{"formula": "Ca₂Ag(110) surface", "sg": "Pnma", "case": "t_film = 7.1 Å", "xc": "HSE06", "computed E_gap [eV]": 0.00}
{"formula": "cubic perovskite barium zirconium oxide", "case": "Nb incorporated on the Zr sublattice, 1/8 substitution", "experiment": "undoped BaZrO3 (cubic perovskite, Pm-3m): band gap 5.3 eV", "xc": "HSE06", "computed widest gap in the density of states around EF [eV]": 3.999, "computed E_LUMO − E_HOMO [eV]": 0.000}
{"formula": "HfZrBi(010) surface", "sg": "Pnma", "case": "t_film = 7.8 Å", "xc": "HSE06", "DOS within ~0.2 eV of EF [states/eV per atom]": 0.749}
{"formula": "Li₂CaBr₄", "sg": "C2/m", "xc": "HSE06", "computed E_gap [eV]": 5.94}
{"formula": "Ta₅Mn₄Rh", "sg": "P4/mmm", "xc": "MACE-MPA-0 (machine-learned potential)", "Voigt–Reuss–Hill shear modulus [GPa]": 82.87, "Young's modulus (Voigt–Reuss–Hill average) [GPa]": 222.2, "second-order elastic constant C11 [GPa]": 378.6, "second-order elastic constant C12 [GPa]": 159.9, "second-order elastic constant C13 [GPa]": 194.4, "second-order elastic constant C33 [GPa]": 260.2}
{"formula": "Sc2AsSe", "sg": "P63/mmc", "xc": "mBEEF", "DOS within ~0.4 eV of EF [states/eV per atom]": 0.428}
{"formula": "WMo3Se4Te4", "sg": "Cm", "case": "sheet, 2 layers", "xc": "HLE16", "computed minimum direct band gap [eV]": 0.454}
{"formula": "ScZr₅Rh₆", "sg": "Cmmm", "xc": "r2SCAN", "computed E_gap [eV]": 0.00}
{"formula": "MgSnZn₂O₄(010) surface", "sg": "Cm", "case": "t_film = 5.0 Å", "xc": "r2SCAN", "surface energy [J/m²]": 0.61}
{"formula": "beta-trigermanium tetranitride", "sg": "P6₃/m", "case": "Te incorporated on the Ge sublattice, 1/12 substitution", "xc": "PET-OMAD-S (machine-learned potential)", "energy of substitution [eV]": 4.89}
{"formula": "Ru₄RhPt₃(110) surface", "sg": "P4mm", "case": "t_film = 7.6 Å", "xc": "PBEsol", "DOS within ~0.2 eV of EF [states/eV per atom]": 1.346}
{"formula": "Sr₃Zn₂Sn₄(110) surface", "sg": "C2/m", "case": "t_film = 8.7 Å", "xc": "r2SCAN", "work function [eV]": 3.20}
{"formula": "YHfCu₄(101) surface", "sg": "P4/mmm", "case": "t_film = 9.3 Å", "xc": "r²SCAN+SOC", "remark": "doubtful: it includes the strain energy of another functional's geometry", "surface energy [J/m²]": 1.86}
{"formula": "CsRbBr₂F₂", "sg": "Cmcm", "xc": "LAK", "remark": "doubtful: it includes the strain energy of another functional's geometry", "E_form [eV/atom]": -2.10}
{"formula": "Na2PdH6", "sg": "Fm-3m", "case": "(111) surface, 8.3 Å film", "xc": "WC", "computed E_gap [eV]": 3.28}
{"formula": "gamma-molybdenum monocarbide", "sg": "P6̄m2", "case": "Ga incorporated on the Mo sublattice, 1/18 substitution", "xc": "rev-vdW-DF2", "remark": "doubtful: it includes the strain energy of another functional's geometry", "energy of substitution [eV]": 4.27}
{"formula": "calcium metavanadate", "sg": "C2/m", "case": "Cr incorporated on the vanadium sublattice, 25% Cr substitution", "xc": "r²SCAN+SOC", "M_tot per cell [Bohr magnetons]": 1, "maximum spin magnetic moment on a single atom [Bohr magnetons]": 1.000, "largest orbital moment magnitude on any atom [Bohr magnetons]": 0.007}
{"formula": "scheelite-type lutetium vanadate", "sg": "I4₁/a", "case": "La incorporated on the vanadium sublattice, 25% La substitution", "experiment": "undoped LuVO4 (I41/amd): band gap 3.8 eV (single crystal)", "xc": "PBEsol", "computed widest gap in the density of states around EF [eV]": 1.738, "computed E_LUMO − E_HOMO [eV]": 0.331}
{"formula": "Ba₂SeTe(010) surface", "sg": "Pmmn", "case": "t_film = 16.9 Å", "xc": "HSE06", "⟨dNN⟩ [Å]": 3.349, "vertical distance between the film's topmost and bottommost nuclei [Å]": 13.94, "shortest nearest-neighbor distance [Å]": 3.284}
{"formula": "1T-SiTe2", "sg": "P-3m1", "xc": "mTASK", "DOS within ~0.4 eV of EF [states/eV per atom]": 0.254}
{"formula": "Pb7SSe4Te2", "sg": "Fmm2", "case": "In substituting for Pb (site 3 of 7), 1 in 14", "xc": "TASK", "remark": "doubtful", "M_tot per cell [Bohr magnetons]": 0.500, "maximum spin magnetic moment on a single atom [Bohr magnetons]": 0.111}
{"formula": "Cd₂Hg₂ZnTe₅(100) surface", "sg": "I4̄m2", "case": "t_film = 9.1 Å", "xc": "BEEF-vdW", "conduction band minimum below the vacuum level [eV]": 4.34}
{"formula": "rock salt scandium monophosphide", "case": "S incorporated on the P sublattice, 1/27 substitution", "xc": "r2SCAN", "energy of substitution [eV]": -1.61}
{"formula": "Cs2MoOCl5", "sg": "I4mm", "case": "(100) surface, 3.6 Å film", "xc": "r2SCAN", "surface energy [J/m²]": 0.14}
{"formula": "NiCu3", "sg": "Pmmn", "case": "(001) surface, 8.6 Å film", "xc": "PBEsol", "DOS within ~0.2 eV of EF [states/eV per atom]": 0.482}
{"formula": "CuZrBr₆", "sg": "C2", "case": "neutral Zr vacancy, 32-atom supercell", "xc": "rVV10", "M_tot per cell [Bohr magnetons]": 1.999, "maximum spin magnetic moment on a single atom [Bohr magnetons]": 0.374}
{"formula": "LaInAl(112̄0) surface", "sg": "P6̄m2", "case": "t_film = 11.9 Å", "xc": "PBEsol", "⟨dNN⟩ [Å]": 2.956, "vertical distance between the film's topmost and bottommost nuclei [Å]": 9.924, "shortest nearest-neighbor distance [Å]": 2.753}
{"formula": "Zr₄NiGa", "sg": "I422", "xc": "r2SCAN", "E_form [eV/atom]": -0.39}
{"formula": "Sr2Ca2SiGe", "sg": "Imma", "xc": "r2SCAN", "mean interatomic distance between silicon and its 5 nearest neighbouring atoms [Å]": 3.055}
{"formula": "Mg₂Cd₃Te₅", "sg": "Cm", "case": "neutral Te vacancy (site 2 of 5), 30-atom supercell", "experiment": "Cd0.6Mg0.4Te (alloy, F-43m): band gap 2.35 eV (film, 5 K)", "xc": "GW (G₀W₀@PBEsol)", "computed widest gap in the density of states around EF [eV]": 2.275, "computed E_LUMO − E_HOMO [eV]": 2.275}
{"formula": "Au₃Ag₄(010) surface", "sg": "Immm", "case": "t_film = 6.1 Å", "xc": "HSE12s", "computed E_gap [eV]": 0.00}
{"formula": "Sn₂GeSi₅", "sg": "P3m1", "case": "neutral Si-on-Ge antisite (site 2 of 2), 64-atom supercell, referenced to the pure elements", "xc": "HSE06", "remark": "doubtful: it includes the strain energy of another functional's geometry", "E_f [eV]": 0.06}